Calculated properties

| crystal | symmetry | case | method | volume per atom [Å³ per atom] | measured |
|---|---|---|---|---|---|
| K1 La1 S2 | R-3m, rhombohedral | - | PBEsol | 28.2 | volume 28.79 Å³/atom (300 K, diffraction) |
| zinc-blende InP | F-43m, cubic | -0.75% biaxial strain in the (111) plane | PBE | 26.0 | unstrained InP (F-43m): volume 25.03 Å³/atom (diffraction) |
| zinc-blende GaP | - | +1.2% biaxial strain in the (001) plane | PBEsol | 20.3 | unstrained GaP (F-43m): volume 20.24 Å³/atom (diffraction) |
| wurtzite ZnTe | - | - | bond-order (force field) | 27.4 | volume 27.59 Å³/atom (diffraction) |